At the GW (G0W0 from r2SCAN) level, Y4GaScN6 (C2/m) shows a theoretical minimum direct band gap of 2.115 eV.
According to rMS-RPBEl, Ca2VO4 (Pbam) (collinear AFM, moments changing sign from one (010) plane to the next) has a theoretical minimum direct band gap of 1.247 eV.
At the DFT-HSE06 level, K2Ti4O9 (C2/m) (-2.4% uniaxial strain along [010]) shows a theoretical minimum direct band gap of 5.015 eV, an E(ε) − E(0) of 4.553 meV/atom and a σ (uniaxial, tension positive) of -4.537 GPa. Experimentally, unstrained K2Ti4O9 (C2/m) has a band gap of 3.54 eV (optical absorption edge).
According to GW (G0W0 from PBEsol), Bi7PS12 (Pm) has a theoretical minimum direct band gap of 1.227 eV.
According to DFT-PBEsol, HfTiGe2O8 (C2/m) has a theoretical minimum direct band gap of 1.436 eV.
According to HSE06+D3(BJ), Sn2PtS6 (P-3m1) has a theoretical minimum direct band gap of 2.354 eV and a directionally averaged hole effective mass (harmonic mean) of 1.312 m_0.
At the DFT-PBEsol level, KIBr2 (R-3m) shows a theoretical minimum direct band gap of 2.035 eV.
According to DFT-HSE06, CaLaLiSSe2 (Cmcm) has a theoretical minimum direct band gap of 2.654 eV.
According to DFT (LDA), Cs3NbO2S2 (Imm2) (on the lattice of Cs3VO2S2) has a theoretical minimum direct band gap of 2.865 eV.
According to DFT-HSE06, Mg4SiGeO8 (F-43m) (-0.75% biaxial strain in the (001) plane) has a theoretical minimum direct band gap of 6.081 eV, an E(ε) − E(0) of 1.303 meV/atom and an average in-plane normal stress (+ tensile, − compressive) of -2.692 GPa.
At the DFT (LDA) level, ordered Ba0.25Ca0.75S (Cmmm) (lattice fixed to that of SrCa3S4) shows a theoretical minimum direct band gap of 1.860 eV.
At the rMGGAC level, C6Al2Cl10N2S4 (P-1) shows a theoretical minimum direct band gap of 1.053 eV.
According to DFT-HSE06, CdSn2Zn3O6 (P4mm) has a theoretical minimum direct band gap of 1.958 eV.
According to DFT-HSE06, Pb3Be3S2Se4 (Cm) (+1.5% uniaxial strain along [010]) has a theoretical minimum direct band gap of 1.965 eV and a median of the energy distribution of optical transitions of 5.216 eV.
According to HLE16, AlIn5P6 (P31m) has a theoretical minimum direct band gap of 1.578 eV.
According to PBE0, Li2CaPbCl6 (R3) (+3% uniaxial strain along [0001]) has a theoretical minimum direct band gap of 6.087 eV.
According to DFT-PBEsol, BaZrHf2O7 (C2) (lattice fixed to that of BaZrTi2O7) has a theoretical minimum direct band gap of 4.034 eV.
At the DFT-HSE06 level, W2CrSe4Te2 (P3m1) (biaxially strained by +1.5% in the (0001) plane, cell otherwise fixed) shows a theoretical minimum direct band gap of 1.084 eV.
At the DFT-HSE06 level, BaCaMg4As4 (Cmme) shows a theoretical minimum direct band gap of 1.253 eV.
At the DFT-HSE06 level, n = 3 Ruddlesden–Popper Sr4Ti3O10 (at p = 3 GPa) shows a theoretical minimum direct band gap of 3.696 eV.
At the HSE06+D3(BJ) level, Hg3GeO4 (P1) (-0.75% (100) biaxial strain) shows a theoretical minimum direct band gap of 3.191 eV.
According to HSE06@PBE, Ga2InP3 (P3m1) has a theoretical minimum direct band gap of 1.674 eV.
At the DFT-HSE06 level, ZrSeTe (I2_12_12_1) shows a theoretical minimum direct band gap of 2.103 eV.
According to DFT-HSE06, ZrTiGe2O8 (I-4) has a theoretical minimum direct band gap of 4.443 eV.
According to PBE0-1/3, Pb5CdS6 (P-3m1) (at p = 2 GPa) has a theoretical minimum direct band gap of 1.831 eV.
At the DD-RSH-CAM level, C5N4 (R3c) (+4.5% [1-100]/[11-20] shear strain) shows a theoretical minimum direct band gap of 10.26 eV.
At the DFT-HSE06 level, NaLuTe2 (P63/mmc) shows a theoretical minimum direct band gap of 2.740 eV, an isotropic shear modulus μ (Hill approximation) of 13.95 GPa, a polycrystalline Young's modulus (Hill) of 36.58 GPa, a C11 of 66.81 GPa, a C12 of 18.61 GPa and a C13 of 15.93 GPa.
According to r2SCAN+rVV10, Be2Mg3Se2Te3 (R3m) (+1% (0001) biaxial strain) has a theoretical minimum direct band gap of 1.944 eV.
According to DFT-HSE06, MgSn2Zn3O6 (P4mm) has a theoretical minimum direct band gap of 2.358 eV.
At the HSE06+D3(BJ) level, SO2Cl2 (Fdd2) shows a theoretical minimum direct band gap of 5.912 eV.
According to revPBE0, C8H8N2O2 (C2/c) (at p = 3 GPa) has a theoretical minimum direct band gap of 4.307 eV.
According to AM05, KNaPH (P3m1) (ε_[11-20] = -1.5%, uniaxial) has a theoretical minimum direct band gap of 1.478 eV.